Ca<sub>2</sub>MgS<sub>3</sub> (C2/m, no. 12)
functional: r²SCAN
formation energy per atom: -2.17 eV atom⁻¹

BaMnSc<sub>2</sub>S<sub>5</sub> (Pbam, no. 55)
functional: r²SCAN
formation energy per atom: -2.02 eV atom⁻¹

Sc<sub>7</sub>N (P-3m1, no. 164)
functional: r²SCAN
formation energy per atom: -0.54 eV atom⁻¹

ErHfZnSi<sub>2</sub> (Cmcm, no. 63)
functional: r²SCAN
formation energy per atom: -0.69 eV atom⁻¹

Zn<sub>3</sub>GaN<sub>3</sub> (P6<sub>3</sub>/mmc, no. 194)
functional: r²SCAN
formation energy per atom: -0.10 eV atom⁻¹

Ti7CrC8 (Fm-3m)
functional: r²SCAN
formation energy per atom: -0.83 eV atom⁻¹

Tl<sub>2</sub>HgGeTe<sub>4</sub> (I-42m, no. 121)
functional: r2SCAN+rVV10
formation energy per atom: -0.24 eV atom⁻¹

VFe (Fd-3m, no. 227)
functional: r²SCAN
formation energy per atom: -0.07 eV atom⁻¹

vanadium(V) oxide (P-62m, no. 189)
functional: r2SCAN+rVV10
formation energy per atom: -2.29 eV atom⁻¹
experiment: V2O5 (Pmmn): formation enthalpy = -373 kcal/mol (298 K)

Ca3RhBi3 (Cmcm)
functional: r²SCAN
formation energy per atom: -0.77 eV atom⁻¹

VMoS4F (P-1)
functional: r2SCAN+rVV10
formation energy per atom: -1.22 eV atom⁻¹

Cd<sub>4</sub>O(OH)<sub>3</sub>Cl<sub>3</sub> (C2/m, no. 12)
functional: r2SCAN+rVV10
formation energy per atom: -1.27 eV atom⁻¹

Sr<sub>2</sub>RuO<sub>5</sub> (C2, no. 5)
functional: r²SCAN
formation energy per atom: -2.18 eV atom⁻¹

cesium perchlorate (P4/nmm, no. 129)
functional: r²SCAN
formation energy per atom: -0.73 eV atom⁻¹
experiment: CsClO4 (Pnma): formation enthalpy = -443 kJ/mol (at 298 K)

GaCr<sub>2</sub>VN<sub>2</sub> (P-6m2, no. 187)
functional: r²SCAN
formation energy per atom: -0.71 eV atom⁻¹

SrAlSbO<sub>4</sub> (P-1, no. 2)
functional: r²SCAN
formation energy per atom: -2.63 eV atom⁻¹

Lu<sub>2</sub>VO<sub>5</sub> (C2/m, no. 12)
functional: r2SCAN+U
formation energy per atom: -3.44 eV atom⁻¹

NaTmGe (Pnma, no. 62)
functional: r²SCAN
formation energy per atom: -0.52 eV atom⁻¹

Y<sub>5</sub>B<sub>2</sub> (P-6m2, no. 187)
functional: r²SCAN
formation energy per atom: -0.21 eV atom⁻¹

ScInN (Pmmn, no. 59)
functional: r²SCAN
formation energy per atom: -1.44 eV atom⁻¹

InAlNbTe<sub>5</sub> (P2<sub>1</sub>, no. 4)
functional: r2SCAN+rVV10
formation energy per atom: -0.47 eV atom⁻¹

LaMg<sub>2</sub>MnGaP<sub>4</sub> (P2<sub>1</sub>/m, no. 11)
functional: r2SCAN+rVV10
formation energy per atom: -0.75 eV atom⁻¹

BiMoSbSe<sub>5</sub> (P1, no. 1)
functional: r2SCAN+rVV10
formation energy per atom: -0.47 eV atom⁻¹

Mn<sub>5</sub>Co<sub>2</sub>Al (P4/mmm, no. 123)
functional: r²SCAN
formation energy per atom: -0.24 eV atom⁻¹

ZnCr<sub>4</sub>N<sub>3</sub> (C2/m, no. 12)
functional: r²SCAN
formation energy per atom: -0.61 eV atom⁻¹

LuZrO<sub>3</sub>F (P2<sub>1</sub>, no. 4)
functional: r²SCAN
formation energy per atom: -3.90 eV atom⁻¹

Ti<sub>4</sub>BeB<sub>2</sub> (P2<sub>1</sub>/c, no. 14)
functional: r²SCAN
formation energy per atom: -0.46 eV atom⁻¹

TlNiInI6 (P312)
functional: r2SCAN+U+rVV10
formation energy per atom: -0.48 eV atom⁻¹

Mn<sub>2</sub>HSBr (I4mm, no. 107)
functional: r2SCAN+rVV10
formation energy per atom: -0.66 eV atom⁻¹

Cu3GaO6 (C2/m)
functional: r2SCAN+rVV10
formation energy per atom: -0.96 eV atom⁻¹

BaHf2N4Sr (P4mm, no. 99)
functional: r²SCAN
formation energy per atom: -1.58 eV atom⁻¹

Mn2Pt (I41/amd)
functional: r²SCAN
formation energy per atom: -0.55 eV atom⁻¹